Simulation summary

Within rVV10, orthorhombic Ag2CrO4 is found to have a cell volume per atom of 14.1 Å³ per atom. In experiments on Ag2CrO4 (Pnma), the volume is 13.99 Å³/atom (diffraction).

SrC2-I was studied in BLYP, where its cell volume per atom equals 20.1 Å³ per atom. Experiment gives SrC2 (I4/mmm) a volume of 19.09 Å³/atom (diffraction).

Sm4GaSbS9 (space group Aea2) was studied in HSEsol, where its cell volume per atom equals 22.2 Å³ per atom. Measurements on it find a volume of 22.52 Å³/atom (293 K, diffraction).

Within HSEsol, Hg3Se2Br2 (space group C2/m) is found to have a cell volume per atom of 29.1 Å³ per atom. When it is measured, the volume is 28.79 Å³/atom (diffraction).

wurtzite GaN (space group P63mc) was studied in r2SCAN, where its cell volume per atom equals 11.4 Å³ per atom. Experiment gives GaN (P63mc) a volume of 11.52 Å³/atom (diffraction).

1T-TiTe2 (space group P-3m1, #164) was studied in MS2, where its cell volume per atom equals 26.6 Å³ per atom. Experiment gives it a volume of 26.76 Å³/atom (diffraction).

Bi2WO6 (space group Pca21) was studied in revPBE+D3, where its cell volume per atom equals 13.8 Å³ per atom. When it is measured, the volume is 13.53 Å³/atom (296 K, diffraction).

inyoite (CaB3O3(OH)5·4H2O) was studied in revTPSS, where its cell volume per atom equals 8.7 Å³ per atom.